First-principles data

AlGa in R-3m, -1.5% biaxial strain in the (0001) plane by r²SCAN (remark: doubtful: the k-mesh, or the interpolation on it, may be too coarse) → volume 16 Å³/atom
NaGaCl$_3$Br in Cm, monoclinic by r²SCAN → volume 30 Å³/atom
Sr$_4$TaNbN$_2$O$_6$ in Amm2, orthorhombic by SevenNet-0+D3(BJ) (machine-learned potential) → volume 15 Å³/atom
BaBiF$_6$ in R$\bar{3}$m, rhombohedral, under 2 GPa pressure by optB88-vdW → volume 16 Å³/atom
MAX-phase Ti$_2$GaN by PET-MAD-S 1.6 (machine-learned potential) → volume 13 Å³/atom
Y2SiCrO8 in I-4, at 6 GPa by PET-MAD-S 1.6 (machine-learned potential) → volume 11 Å³/atom
Mo$_2$Co$_5$NiAl$_4$ in I4/mmm, tetragonal by GGA-PBEsol → volume 12 Å³/atom
Au$_4$In in Imma, orthorhombic by PET-OMat-S (machine-learned potential) → volume 19 Å³/atom
strontium nickelate (SrNiO$_3$) in Pm$\bar{3}$m, cubic by GGA-PBEsol → volume 11 Å³/atom
thortveitite-type indium disilicate, -1.6% strain applied along the [001] axis by PET-OMAD-S (machine-learned potential) → volume 12 Å³/atom; vs lab value: unstrained In2Si2O7 (C2/m): volume 11.89 Å³/atom (300 K, diffraction)
Ga3AlN3P in Pm by r²SCAN → volume 13 Å³/atom
sulfur dioxide (SO$_2$) in I4$_1$/amd, tetragonal by vdW-DF3-opt2 → volume 11 Å³/atom; vs lab value: SO2 (Aea2): volume 18.45 Å³/atom (143 K, diffraction)
Ba$_2$PdS in R$\bar{3}$m, rhombohedral by optB86b-vdW → volume 33 Å³/atom
rock salt gallium arsenide in Fm$\bar{3}$m, cubic by GFN1-xTB (tight binding) → volume 20 Å³/atom; vs lab value: GaAs (F-43m): volume 22.59 Å³/atom (diffraction)
Ti$_5$In$_3$ in Cmmm, orthorhombic by PET-OMAD-S (machine-learned potential) → volume 18 Å³/atom
Hf$_3$Sn in Pm$\bar{3}$n, cubic by GGA-PBEsol → volume 21 Å³/atom
MgNiSn2O6 in R3 by GGA-PBEsol → volume 11 Å³/atom
Ca$_4$Zn$_2$N$_2$BiSb in P4/mmm, tetragonal, P4/mmm ordered phase, 100% dissimilar pairs by r²SCAN → volume 20 Å³/atom
Y$_3$Si$_2$C$_2$ in I4/mmm, tetragonal by DFT-LDA → volume 17 Å³/atom
Hf$_5$Os$_4$Co in P4/mmm, tetragonal, (001)-plane biaxial strain: +3% by GGA-PBEsol → volume 17 Å³/atom
AgCuCl$_6$ in P312, trigonal by PET-MAD-S 1.6 (machine-learned potential) → volume 21 Å³/atom
PbTi$_3$O$_7$ in P2$_1$/m, monoclinic, -3% strain applied along the [010] axis by GGA-PBEsol → volume 12 Å³/atom
Mg$_3$Zn$_5$S$_6$Te$_2$ in P3m1, trigonal by HSE → volume 23 Å³/atom
Sr$_2$IrPt$_3$In$_4$ in P$\bar{4}$m2, tetragonal by PET-OMAD-S (machine-learned potential) → volume 22 Å³/atom